DFT results

- MgLaScCd [#216], [100] axis strained uniaxially by +1%: hybrid DFT (HSE06) (remark: without LO-TO splitting) highest optical phonon frequency at Γ 213 cm^-1
- ZrTa2NbB4 [#25]: PET-MAD-S 1.6 (machine-learned potential) (remark: without LO-TO splitting) highest optical phonon frequency at Γ 650 cm^-1
- ZrSeTe [#164]: BEEF-vdW (remark: without LO-TO splitting) highest optical phonon frequency at Γ 235 cm^-1
- SrGeNb2O8 [#12]: DFT (PBEsol) (remark: without LO-TO splitting) highest optical phonon frequency at Γ 900 cm^-1
- In3Ga5Se5S3 [#156], biaxial ε∥ = -0.75%, (0001) plane: rVV10 (remark: without LO-TO splitting) highest optical phonon frequency at Γ 300 cm^-1
- delafossite AgInO2 [#166], [11-20] axis strained uniaxially by -1%: DFT (r2SCAN) (remark: without LO-TO splitting) highest optical phonon frequency at Γ 613 cm^-1; vs measured: unstrained AgInO2 (3-layer polytype, R-3m): highest zone-centre phonon 614 cm⁻¹ (powder, Raman)
- Pd2AgZn [Fm-3m], at 12 GPa: DFT (PBEsol) (remark: without LO-TO splitting) highest optical phonon frequency at Γ 234 cm^-1
- MgZn4SSe4 [I-4m2], +1% uniaxial strain along [001]: hybrid DFT (HSE06) (remark: without LO-TO splitting) highest optical phonon frequency at Γ 346 cm^-1